Simulation summary

At the hybrid DFT (HSE06) level, Cd2Zn3S4Se in R3m (at 1.5 GPa) shows a calculated band gap of 2.4 eV.

At the MACE-MPA-0 (machine-learned potential) level, ZnSiTe3 in R3c shows a C11 of 50.76 GPa, a C12 of 55.58 GPa, a C13 of 34.38 GPa, a C33 of 62.63 GPa and a C44 of -5.50 GPa.

According to DFT-PBE, Ta2TiCo9 in P-3m1 (+2.4% uniaxial strain along [0001]) has a volume per atom of 12 A^3/atom.

Measurements on Ti (P6/mmm) find a shear modulus of 60 GPa (polycrystal, resonant ultrasound), a Young's modulus of 152 GPa (polycrystal, resonant ultrasound), a C11 of 178.9 GPa (300 K, measured polycrystal stiffness), a C12 of 90.2 GPa (300 K, measured polycrystal stiffness), a C13 of 60.8 GPa (300 K, measured polycrystal stiffness) and a C33 of 228.4 GPa (300 K, measured polycrystal stiffness). According to GFN1-xTB (tight binding), omega-phase titanium has a GH of 40.62 GPa, a polycrystalline Young's modulus (Hill) of 111.3 GPa, a C11 of 235.3 GPa, a C12 of 130.8 GPa, a C13 of 78.25 GPa and a C33 of 241.5 GPa.

Experiment gives SiBr4 (P21/c) a = 10.285, b = 6.763, c = 10.377 Å (single crystal, 271 K, single-crystal X-ray diffraction, on the paper's own axes). Experiment gives SiBr4 (phase not stated) a density of 3.292 g/cm³ (194 K, solid). According to r2SCAN+D3(BJ), SiBr4 in P21/c has an a of 10.06 Å, a lattice constant b of 6.681 Å, a c-axis lattice parameter of 10.17 Å, a ρ_calc of 3.456 g/cm³, a mean nearest-neighbor separation of 2.194 Å and an angle β between the conventional lattice vectors a and c of 102.2 °.

According to DFT (LDA), WTeO6 in P4/mmm (external pressure of 15 GPa) has a volume per atom of 13 A^3/atom.

At the HSEsol level, Ge2Bi2SeTe4 in Cm shows a calculated minimum direct band gap of 0.383 eV.

At the DFT-PBE level, a two-dimensional crystal of HfZrSe2Te2 shows a workfunction of 4.9 eV.

According to DFT-PBEsol, TaNb4VN6 in P-6 (under uniaxial strain of +1% in the [1-100] direction) has a near-Fermi-level density of states (DOS, window half-width ≈ 0.4 eV) of 0.218 states/eV per atom, a strain energy of 1.309 meV per atom and a uniaxial normal stress (compression negative) of 4.022 GPa.

In the lab, unstrained WSe2 (P63/mmc) shows a highest zone-centre phonon of 310 cm⁻¹ (resonant Raman scattering). At the GFN1-xTB (tight binding) level, 2H-tungsten(IV) selenide (under uniaxial strain of +2% in the [11-20] direction) (remark: without LO-TO splitting) shows a maximum zone-center phonon frequency (no LO-TO splitting) of 307 cm⁻¹.

According to DFT (r2SCAN), HfPtSi2 in Pmc2_1 (biaxially strained by -2.4% in the (010) plane) has a distance from platinum to the furthest atom in its first coordination sphere of 2.585 Å and a lattice strain Δd/d0 of the (010) planes of 2.366 %.

At the DFT-PBEsol level, Na2ZnBr4 in Pnma (biaxially strained by +1.6% in the (001) plane) shows an electron band mass of 0.35 mₑ.

At the SevenNet-l3i5 (machine-learned potential) level, CoAu2InSn in P3m1 (remark: without LO-TO splitting) shows a maximum zone-center phonon frequency (no LO-TO splitting) of 141 cm⁻¹.

According to PW91, LaLuO3 in P3m1 (+0.75% biaxial strain in the (0001) plane) has a strain energy of 1.216 meV per atom and an average in-plane stress (tensile positive) of 1.886 GPa.

At the DFT-PBE level, AgInAu2Sn in P3m1 (+2.4% biaxial strain in the (10-10) plane, other dimensions held) shows a near-Fermi-level density of states (DOS, window half-width ≈ 0.2 eV) of 0.381 states/eV per atom and an average in-plane stress (tensile positive) of 2.767 GPa.

At the r2SCAN+D3(BJ) level, tetragonal bismuth(III) oxybromide in P4/nmm (under uniaxial strain of +1.5% in the [100] direction) (remark: doubtful) shows a harmonic average of the effective mass of holes over crystal directions of 1.067 mₑ.

According to DFT-PBE, InGaSTe in Pm has an a of 6.112 Å, a lattice constant b of 4.093 Å, a c-axis lattice parameter of 9.932 Å, a ρ_calc of 4.602 g/cm³, a mean nearest-neighbor separation of 2.552 Å and an angle β between the conventional lattice vectors a and c of 91.34 °.

According to PET-OMat-S (machine-learned potential), Ag2PdSn in P3m1 has a GH of 15.08 GPa, a polycrystalline Young's modulus (Hill) of 42.48 GPa, a C11 of 84.05 GPa, a C12 of 64.71 GPa, a C13 of 72.55 GPa and a C33 of 128.7 GPa.

At the r2SCAN+D3(BJ) level, In4Se3S in R3m (external pressure of 2 GPa) shows a harmonic average of the effective mass of holes over crystal directions of 0.191 mₑ.

According to r2SCAN+rVV10, a two-dimensional crystal of molybdenum(IV) selenide (remark: without LO-TO splitting) has a maximum zone-center phonon frequency (no LO-TO splitting) of 355 cm⁻¹.

At the rev-vdW-DF2 level, TaReS4 in P-6m2 shows a volume per atom of 18 A^3/atom.

Measurements on LiGaSiO4 (R3) at ambient pressure find a volume of 11.64 Å³/atom (diffraction). According to DFT-PBEsol, LiGaSiO4 in C2/m (external pressure of 12 GPa) has a volume per atom of 9 A^3/atom.

At the DFT-PBEsol level, Sr2ZrHfO6 in P4/mmm shows a volume per atom of 14 A^3/atom.

When GaSb (F-43m) is measured, the highest zone-centre phonon is 226 cm⁻¹ (by Raman scattering, on a bulk sample). At the PBE+SOC level, zinc-blende gallium(III) antimonide (same cell size and shape as GaBi) (remark: without LO-TO splitting) shows a maximum zone-center phonon frequency (no LO-TO splitting) of 177 cm⁻¹.

As measured, unstrained CdCO3 (R-3c) has a volume of 11.39 Å³/atom (diffraction). At the CHGNet 0.3.0 (machine-learned potential) level, otavite (CdCO3) in R-3c (+4.5% biaxial strain in the (0001) plane) shows a volume per atom of 12 A^3/atom.

At the PET-OMat-S (machine-learned potential) level, SrCaTiMnO6 in Pmmm (-0.75% biaxial strain in the (001) plane) shows a strain energy of 1.373 meV per atom and an average in-plane stress (tensile positive) of -2.554 GPa.

According to MACE-MPA-0 (machine-learned potential), B2 iron rhodium has a vL (polycrystal) of 5.378 km s⁻¹, a polycrystalline transverse sound velocity of 2.493 km s⁻¹ and a θD from the mean sound velocity of 349.2 K.

As measured, PdAl (phase not stated) has a formation enthalpy of -180 kJ/mol. At the DFT-PBE level, B2 PdAl in Pm-3m shows an E_form of -0.8 eV atom⁻¹.

According to PET-OMat-S (machine-learned potential), Rb4PtPd in R-3m (remark: without LO-TO splitting) has a maximum zone-center phonon frequency (no LO-TO splitting) of 73 cm⁻¹.

According to DFT (r2SCAN), Ge5C in I-4m2 has a ρ_calc of 5.499 g/cm³, a mean nearest-neighbor separation of 2.271 Å, an a of 3.750 Å, a c-axis lattice parameter of 16.11 Å and a mean C-site bond distance (CN = 4) of 2.155 Å.

As measured, NiO (Fm-3m) has an ordered moment of 1.81 μB (single crystal, for Ni, spin moment gS, neutron diffraction). At the DFT (LDA) level, NiO in F-43m shows a C12 of 185.2 GPa, a C44 of 33.91 GPa and a maximum atom-resolved spin moment of 0.974 μB.

At the DFT (LDA) level, a two-dimensional crystal of Sn2SSe shows a conduction band minimum below the vacuum level of 3.6 eV.